Calculated properties

NbZrTiO6 (P3m1) was studied in PBE, where its crystal density equals 5.811 g/cc, its mean nearest-neighbour (NN) spacing equals 2.108 angstrom, its a-axis lattice constant equals 3.554 angstrom, its unit cell dimension c equals 8.569 angstrom and its mean distance between the niobium site and the 8 closest atoms equals 2.134 angstrom. Within LDA, ordered HgSe0.75Te0.25 (Cm) is found to have a crystal density of 8.215 g/cc, a mean nearest-neighbour (NN) spacing of 2.650 angstrom, a b-axis lattice constant of 4.371 angstrom, a unit cell dimension c of 7.549 angstrom, a lattice angle β of the conventional cell of 117.8 deg and a mean distance between the mercury site and the 4 closest atoms of 2.678 angstrom. Within PBE, La2TiRuO6 (P4/mmm) is found to have a crystal density of 6.972 g/cc, a mean nearest-neighbour (NN) spacing of 2.117 angstrom, an a-axis lattice constant of 5.548 angstrom, a unit cell dimension c of 4.045 angstrom and a mean distance between the ruthenium site and the 6 closest atoms of 2.014 angstrom. Within PBEsol, Lu4Y2O9 (R3) is found to have a crystal density of 8.872 g/cc, a mean nearest-neighbour (NN) spacing of 2.215 angstrom, an a-axis lattice constant of 6.205 angstrom, a unit cell dimension c of 17.20 angstrom and a mean radius of the first coordination shell around the lutetium site of 2.299 angstrom. chromium(II) sulfide (P6_3/mmc) was studied in PBEsol (remark: not the ground state), where its crystal density equals 5.226 g/cc, its mean nearest-neighbour (NN) spacing equals 2.373 angstrom, its a-axis lattice constant equals 3.350 angstrom, its unit cell dimension c equals 5.496 angstrom and its mean distance between the sulfur site and the 6 closest atoms equals 2.373 angstrom. In experiments on CrS (P63/mmc), the density is 4.85 g/cm³ (hexagonal) and a = 3.448, c = 5.754 Å (diffraction). CaSc2HfO6 (R32) was studied in PBE, where its crystal density equals 5.343 g/cc, its mean nearest-neighbour (NN) spacing equals 2.038 angstrom, its a-axis lattice constant equals 5.614 angstrom, its unit cell dimension c equals 13.82 angstrom and its mean distance between the hafnium site and the 3 closest atoms equals 1.982 angstrom. tungsten mononitride (P6_3mc) was studied in PBE, where its crystal density equals 16.00 g/cc, its mean nearest-neighbour (NN) spacing equals 2.170 angstrom, its a-axis lattice constant equals 5.724 angstrom, its unit cell dimension c equals 5.788 angstrom and its mean distance between the tungsten site and the 6 closest atoms equals 2.199 angstrom. Measurements on WN (phase not stated) find a density of 15940 kg/m³. HfZrAu2Al2 (P-62m) was studied in PBEsol, where its crystal density equals 10.96 g/cc, its mean nearest-neighbour (NN) spacing equals 2.679 angstrom, its a-axis lattice constant equals 6.779 angstrom, its unit cell dimension c equals 8.196 angstrom and its mean radius of the first coordination shell around the gold site equals 2.756 angstrom. SrPbTi2O6 (P4/mmm) was studied in r2SCAN, where its crystal density equals 6.701 g/cc, its mean nearest-neighbour (NN) spacing equals 2.118 angstrom, its a-axis lattice constant equals 3.920 angstrom, its unit cell dimension c equals 7.847 angstrom and its mean distance between the titanium site and the 6 closest atoms equals 1.961 angstrom. Within PBEsol, NaCl-type yttrium monosulfide is found to have a crystal density of 4.941 g/cc, a mean nearest-neighbour (NN) spacing of 2.729 angstrom, an a-axis lattice constant of 5.458 angstrom and a mean distance between the yttrium site and the 6 closest atoms of 2.729 angstrom. In the lab, YS (Fm-3m) shows a density of 4.95 g/cm³ (cubic, theoretical density) and a = 5.466 Å. TiNbC2 (R-3m) was studied in PBE, where its crystal density equals 6.382 g/cc, its mean nearest-neighbour (NN) spacing equals 2.198 angstrom, its a-axis lattice constant equals 3.120 angstrom, its unit cell dimension c equals 15.26 angstrom and its mean distance between the titanium site and the 6 closest atoms equals 2.190 angstrom. Within PBE, Cd2SeTe (P3m1) is found to have a crystal density of 5.416 g/cc, a mean nearest-neighbour (NN) spacing of 2.734 angstrom, an a-axis lattice constant of 4.536 angstrom, a unit cell dimension c of 7.424 angstrom and a mean distance between the cadmium site and the 4 closest atoms of 2.782 angstrom.